Computed values

PBEsol predicts that orthorhombic CHf2N3V2 [Cmmm] has a near-Fermi-level density of states (DOS, window half-width ≈ 0.2 eV) of 0.527 states/eV per atom, a G_Hill of 175.9 GPa, a Hill-averaged Young's modulus of 434.3 GPa, a VRH Poisson's ratio of 0.235, a polycrystalline P-wave velocity of 7.009 km s⁻¹ and a polycrystalline transverse sound velocity of 4.127 km s⁻¹.

optB86b-vdW predicts that Ta [Im-3m] (-1.5% biaxial strain in the (111) plane, other dimensions held) has a near-Fermi-level density of states (DOS, window half-width ≈ 0.2 eV) of 1.325 states/eV per atom, a mean magnitude of the group velocity on the Fermi surface of 6.103 10⁵ m/s, a direction-averaged Drude plasma frequency of 9.258 eV, an unscreened plasma energy in the basal plane of 9.255 eV, a c-axis Drude plasma frequency of 9.263 eV and a ρ × λ (directional average) of 4.049 10⁻¹⁶ Ω m². Experiment gives unstrained Ta (Im-3m) a plasma energy of 7.2 eV (295 K, Drude fit).

r2SCAN predicts that rhombohedral AlB4N4P [R3m] (+3.6% shear strain between [11-20] and [1-100]) has a near-Fermi-level density of states (DOS, window half-width ≈ 0.2 eV) of 0.024 states/eV per atom, a strain-induced change in total energy of 5.482 meV/atom and a shearing stress (τ) of 6.185 GPa.

PBEsol gives tetragonal Co8Sn [I4/mmm] a near-Fermi-level density of states (DOS, window half-width ≈ 0.2 eV) of 0.992 states/eV per atom, a spin polarization near EF of -55.23 %, a G_Hill of 93.23 GPa, a Hill-averaged Young's modulus of 243.2 GPa, an elastic stiffness constant C11 of 330.0 GPa and an elastic stiffness constant C12 of 129.0 GPa.

r2SCAN predicts that orthorhombic BFe [Cmcm] (+6.75% shear strain between [100] and [001]) has a near-Fermi-level density of states (DOS, window half-width ≈ 0.2 eV) of 0.476 states/eV per atom, a mean magnitude of the group velocity on the Fermi surface of 3.821 10⁵ m/s, a spin polarization near EF of -47.52 %, a highest spin magnetic moment among all atomic sites of 2.029 μB, a strain-induced change in total energy of 24.15 meV/atom and a shearing stress (τ) of 14.15 GPa. Experimentally, unstrained BFe (Pnma) has an ordered moment of 1.1 μB (for Fe, 4 K, magnetisation).

r2SCAN gives tetragonal NbO4Sr2 [I4/mmm] (-1% uniaxial strain along [110]) a near-Fermi-level density of states (DOS, window half-width ≈ 0.2 eV) of 0.415 states/eV per atom, a strain-induced change in total energy of 0.593 meV/atom and a σ (uniaxial, tension positive) of -1.382 GPa.

PBEsol gives trigonal Ga3Sb2 [P-3m1] a near-Fermi-level density of states (DOS, window half-width ≈ 0.2 eV) of 0.360 states/eV per atom, a direction-averaged Drude plasma frequency of 5.214 eV, an unscreened plasma energy in the basal plane of 5.240 eV, a c-axis Drude plasma frequency of 5.161 eV, a ρ × λ (directional average) of 16.83 10⁻¹⁶ Ω m² and an in-plane ρλ product of 16.36 10⁻¹⁶ Ω m².

PBEsol predicts that orthorhombic Ga2Y [Cmcm] (on the lattice of ScGa2) has a near-Fermi-level density of states (DOS, window half-width ≈ 0.2 eV) of 0.475 states/eV per atom.

optB86b-vdW predicts that VNi [P4/mmm] has a near-Fermi-level density of states (DOS, window half-width ≈ 0.2 eV) of 0.961 states/eV per atom, a mean magnitude of the group velocity on the Fermi surface of 3.497 10⁵ m/s, a G_Hill of 88.74 GPa, a Hill-averaged Young's modulus of 234.2 GPa, an elastic stiffness constant C11 of 403.1 GPa and an elastic stiffness constant C12 of 85.53 GPa.

r2SCAN gives MgPtZn [Pm] a near-Fermi-level density of states (DOS, window half-width ≈ 0.2 eV) of 0.287 states/eV per atom.

r²SCAN+SOC gives tetragonal InPtRhTi [I-4m2] a near-Fermi-level density of states (DOS, window half-width ≈ 0.2 eV) of 0.361 states/eV per atom and a mean magnitude of the group velocity on the Fermi surface of 2.437 10⁵ m/s.

PBEsol gives trigonal In7Zn2 [P-31m] (remark: doubtful) a near-Fermi-level density of states (DOS, window half-width ≈ 0.2 eV) of 0.346 states/eV per atom.

OFR2 predicts that tetragonal CoGa2V [P4/mmm] has a near-Fermi-level density of states (DOS, window half-width ≈ 0.2 eV) of 0.591 states/eV per atom and a mean magnitude of the group velocity on the Fermi surface of 3.081 10⁵ m/s.

r2SCAN gives γ′-AlNi3 (+1.6% biaxial strain in the (001) plane) a near-Fermi-level density of states (DOS, window half-width ≈ 0.2 eV) of 0.572 states/eV per atom, a mean magnitude of the group velocity on the Fermi surface of 3.077 10⁵ m/s, a spin polarization near EF of -62.66 %, a highest spin magnetic moment among all atomic sites of 0.366 μB, a strain-induced change in total energy of 3.836 meV/atom and a ⟨σ∥⟩ (tension positive) of 3.362 GPa. When unstrained AlNi3 (cubic Cu3Au type (L1_2), Pm-3m) is measured, the ordered moment is 0.075 μB (for Ni, magnetisation).

HSE06 predicts that monoclinic AgAsCl6Cs [C2] (remark: doubtful: the average over energy may be far from the value at the Fermi level itself, and can even change the other way) has a near-Fermi-level density of states (DOS, window half-width ≈ 0.2 eV) of 0.483 states/eV per atom.

r²SCAN-L gives TaWMo2N4 [P-3m1] (at 6 GPa) a near-Fermi-level density of states (DOS, window half-width ≈ 0.2 eV) of 0.337 states/eV per atom.